Computed values

Within PBEsol, tetragonal Al3GaIn4Sb8 in P-4m2 (remark: doubtful: the gap is so narrow that the bands may be inverted) is found to have an electron effective mass of 0.02 mₑ.
rhombohedral Al4Ga4NAs7 in R3m was studied in PET-OMat-S (machine-learned potential), where its E_form equals -0.33 eV atom⁻¹.
Within TM, orthorhombic Al3PtNb2 in Cmmm is found to have a DOS within ~0.2 eV of EF of 0.346 states/eV per atom.
Within HSE06, rhombohedral Ga4CdSb4Te in R3m (in the CdGa4Sb4Se lattice) is found to have a calculated smallest direct gap of 0.876 eV. Experiment gives unstrained Ga4CdSb4Te (alloy, F-43m) a band gap of 0.8 eV (300 K, handbook value).
rhombohedral SrGeTe2 in R-3m was studied in PET-MAD-S 1.6 (machine-learned potential), where its lowest zone-centre optic mode frequency (negative when imaginary) equals 53.80 cm^-1.
InGa3Te3Se in P3m1 (+0.75% biaxial strain in the (0001) plane) was studied in LDA, where its mean atomic volume equals 29.0 Å3/atom.
Within PET-OMat-S (machine-learned potential), trigonal Al4As3Sb in P3m1 is found to have a mean atomic volume of 25.1 Å3/atom.
rhombohedral MgCaTe2 in R-3m ((0001) biaxial strain, ε∥ = -3.6%, ε⊥ = 0) was studied in HSE06, where its calculated VBM–CBM gap equals 2.22 eV.
Within PBEsol+DMFT, merenskyite (PdTe2) is found to have a maximum long-time d-shell magnetic moment in the paramagnetic phase of 0.014 Bohr magnetons, a maximum instantaneous local moment of a d shell of 0.814 Bohr magnetons and a quasiparticle mass renormalisation of 1.018.
cubic Al2CuIr in Fm-3m was studied in SCAN, where its mean atomic volume equals 13.0 Å3/atom.
Within r²SCAN, MoPt2Al in P4/mmm is found to have a mean atomic volume of 14.7 Å3/atom.
SnCSi in P-3m1 was studied in HSE06 (remark: without LO-TO splitting), where its highest phonon wavenumber at q = 0 (without LO–TO splitting) equals 779 cm^-1.